Calculated properties

crystal	symmetry	system	method	remark	result	measured
NaNbO3	Amm2	-2% uniaxial strain along [010]	PET-OMat-S (machine-learned potential)	-	volume 13.0 A^3/atom	unstrained NaNbO3 (Pbcm): volume = 11.92 Å³/atom (diffraction)
Zr2S3Se	P3m1	on the lattice of Mo2S3Se	optB88-vdW	-	density of states within about 0.2 eV of the Fermi energy 0.502 states/eV per atom	-
tetragonal SrTiO₃	P4mm	under 3 GPa pressure	MACE-MPA-0 (machine-learned potential)	-	volume 12.1 A^3/atom	SrTiO3 (Pm-3m) at ambient pressure: volume = 11.85 Å³/atom (diffraction)
trigonal Bi₃TeSe₂	P3̄m1	+3% (0001) biaxial strain, out-of-plane dimension fixed	GFN1-xTB (tight binding)	-	strain energy E_s 16.62 meV per atom; mean in-plane stress σ_∥ (positive = tensile) 2.711 GPa	-
WMo3S8	P-6m2	-	PBE+D3(BJ)	-	hole effective mass (harmonic mean over directions) 0.717 m0	-
orthorhombic GdCu₆Al₆	Immm	-	PBE+U	-	length of lattice vector a 5.104 Å; b 8.627 Å; length of lattice vector c 8.745 Å	-
tetragonal Sr₂SnTiO₆	I4/m	-	r²SCAN	-	ΔE_f -2.97 eV per atom	-
GeSn3	P2/m	-	DFT-LDA	-	shear modulus (VRH average) 25.12 GPa; Young's modulus (Voigt–Reuss–Hill average) 64.38 GPa; ν (Hill average) 0.281; Vickers hardness H_V from an empirical formula 3.793 GPa; aggregate compressional wave velocity V_P 3.784 km/s; aggregate shear-wave velocity V_S 2.087 km/s	-
tetragonal CaPd₂As₂	I4/mmm	-4.5% (001) biaxial strain, out-of-plane dimension fixed	r²SCAN	-	mean nearest-neighbour (NN) spacing 2.562 Å; minimum first-shell coordination distance d_min of Ca 3.138 Å; maximum distance from Ca to its first-shell neighbors 3.281 Å	-
cubic Ca₃AsI₃	Pm3̄m	-	GGA-PBEsol	-	hole effective mass (harmonic mean over directions) 0.311 m0; shear modulus (VRH average) 20.49 GPa; Young's modulus (Voigt–Reuss–Hill average) 50.98 GPa; single-crystal elastic constant C11 79.17 GPa; single-crystal elastic constant C12 10.14 GPa	-
W2Se3Te	Imm2	-	PBE+D3(BJ)	doubtful	electron band mass 0.44 m0	-
Pd2PtCo3O6	C2/m	at 10 GPa	GGA-PBE	-	length of lattice vector a 11.93 Å; b 2.806 Å; length of lattice vector c 8.772 Å; ρ 9.347 g/cm3; mean nearest-neighbour (NN) spacing 1.912 Å; minimum first-shell coordination distance d_min of Pt 1.982 Å	-